anhydrous magnesium chloride (P6₃mc, No. 186)
functional: rev-vdW-DF2
remark: doubtful: two programs disagree under rev-vdW-DF2
lattice thermal conductivity along the c axis at 300 K: 0.963 W/(m K)

AlBN₂ (P4̄m2, No. 115)
functional: r2SCAN
remark: doubtful: two programs disagree under PBEsol
lattice thermal conductivity along the c axis at 300 K: 85.62 W/(m K)

ordered Sn₀.₄Ge₀.₆ (R3̄m, No. 166)
functional: r2SCAN
remark: doubtful
lattice thermal conductivity along the c axis at 300 K: 7.921 W/(m K)

AlB₂N₃ (P3m1, No. 156), under 2.5 GPa
functional: PBEsol
remark: doubtful: two programs disagree under PBEsol
lattice thermal conductivity along the c axis at 300 K: 97.93 W/(m K)

Sc₂InAl₃N₆ (P3m1, No. 156)
functional: PBEsol
remark: doubtful
lattice thermal conductivity along the c axis at 300 K: 8.043 W/(m K)

BeZnSeTe (R3m, No. 160)
functional: PBEsol
remark: doubtful
lattice thermal conductivity along the c axis at 300 K: 17.67 W/(m K)

GaGeO3 (P-31m)
functional: PBEsol
remark: doubtful
lattice thermal conductivity along the c axis at 300 K: 18.99 W/(m K)

3R-tungsten(IV) sulfide (R3m, No. 160), under uniaxial strain of +1.2% in the [11̄00] direction
functional: rev-vdW-DF2
remark: doubtful: the differences between the cells may be largely numerical noise or rounding
lattice thermal conductivity along the c axis at 300 K: 2.945 W/(m K)
observed: unstrained WS2 (P63/mmc): thermal conductivity 2.9 W/(m K) (along c, 295 K, frequency-domain thermoreflectance)

Mg₂HgZn₂S₅ (R3m, No. 160)
functional: r2SCAN
remark: doubtful
lattice thermal conductivity along the c axis at 300 K: 0.658 W/(m K)

Cd2HgSe3 (P3m1)
functional: PBEsol
remark: doubtful: two programs disagree under PBEsol
lattice thermal conductivity along the c axis at 300 K: 1.810 W/(m K)

scandium orthotantalate (I4̄m2, No. 119), under uniaxial strain of -2.25% in the [001] direction
functional: PBEsol
remark: doubtful: two programs disagree under PBEsol
lattice thermal conductivity along the c axis at 300 K: 4.506 W/(m K)

tetragonal SiS2 (I-42d)
functional: PBEsol
remark: doubtful: two programs disagree under PBEsol
lattice thermal conductivity along the c axis at 300 K: 12.45 W/(m K)